DFT results

According to r2SCAN+rVV10, NaBeScTe$_{3}$ in Cmcm, no. 63 has a calculated least direct gap with spin-orbit coupling of 0.91 eV. At the r²SCAN level, Ca$_{3}$HfTa$_{3}$N$_{8}$ in R$\bar{3}$m, no. 166 shows a colour CIELAB (L*) of 56, a colour CIELAB (a*) of -1, a colour CIELAB (b*) of -14 and a colour CIELAB (C*) of 14. At the r2SCAN+rVV10 level, PtRhS4 in C2/m shows a plasma frequency of 3.49 eV, a rms Fermi velocity of 5.49 ×10⁵ m/s, a resistivity times mean free path of 23.2 ×10⁻¹⁶ Ω m², a lowest plasma frequency of 2.71 eV, a highest plasma frequency of 3.98 eV and a resistivity times mean free path along best axis of 17.5 ×10⁻¹⁶ Ω m². According to r²SCAN, SrMg$_{9}$In$_{3}$ in C2/m, no. 12 has a permittivity at 633 nm (ε1) of -24 and a permittivity at 633 nm (ε2) of 21. According to r2SCAN+U, Li$_{6}$FeBr$_{8}$ in I4/mmm, no. 139 has a Neel temperature of 1.4 K, a mean field temperature of 3.5 K, a Curie Weiss temperature of -8.8 K, a magnon bandwidth of 0.80 meV, a fastest magnon speed of 0.66 km/s and a slowest magnon speed of 0.02 km/s. According to HSE, γ-Ti$_{3}$O$_{5}$ has a calculated least direct gap of 0.79 eV. In experiments on Ti3O5 (C2/m), the band gap is 0.3 eV (single crystal, 295 K, onset of optical conductivity from polarized reflectivity). At the r²SCAN level, LaAuGa$_{2}$Al in Imm2, no. 44 shows a states at the Fermi level of 0.24 per eV per atom. According to r²SCAN, Pd8CuTe2 in Immm has a mean Bader charge (Pd) of -0.12 e, a mean Bader charge (Cu) of 0.27 e and a mean Bader charge (Te) of 0.35 e. At the r²SCAN level, Zr$_{6}$RuIn in R$\bar{3}$, no. 148 shows an elastic constant (C15) of -4.5 GPa. According to r2SCAN+rVV10, C$_{16}$H$_{11}$NO$_{2}$ in P$\bar{1}$, no. 2 has a mean Bader basin volume (C) of 10.0 Å³, a mean Bader basin volume (H) of 6.3 Å³, a mean Bader basin volume (O) of 16.1 Å³ and a mean Bader basin volume (N) of 16.4 Å³. According to HSE, ThSe$_{2}$Br$_{2}$ in C2/m, no. 12 has a calculated least direct gap of 2.33 eV, a calculated band gap with spin-orbit coupling of 2.26 eV and a calculated least direct gap with spin-orbit coupling of 2.30 eV. At the r²SCAN level, Ca$_{2}$PtIn$_{3}$ in P6$_{3}$/mmc, no. 194 shows a nearest neighbours (Pt–In) of 2.85 Å and a nearest neighbours (Ca–In) of 3.29 Å. According to r2SCAN+rVV10, MgGa$_{2}$Te$_{4}$ in I$\bar{4}$2m, no. 121 has a gap slope with pressure of 24.0 meV/GPa, a calculated gap slope with log volume of -0.79 eV, a calculated least direct gap slope with log volume of -0.79 eV and a hydrostatic bulk modulus of 33.0 GPa. At the r²SCAN level, RaAuF$_{6}$ in P$\bar{1}$, no. 2 shows a calculated least direct gap of 1.28 eV and a calculated band gap with spin-orbit coupling of 1.18 eV. According to r²SCAN, Na$_{2}$Ca$_{2}$F$_{7}$ in P$\bar{4}$m2, no. 115 has an electron density of states mass of 3.3 m_e, an effective density of conduction states at 300 K of 1.5e+20 per cm³, a hole mass of 15 m_e, a hole density of states mass of 13 m_e, an effective density of valence states at 300 K of 1.2e+21 per cm³ and a distance to the next valence band of its spin of 0.00 eV. According to r²SCAN, CsAu in Cmcm, no. 63 has a mean Bader charge (Cs) of 0.74 e and a mean Bader charge (Au) of -0.74 e.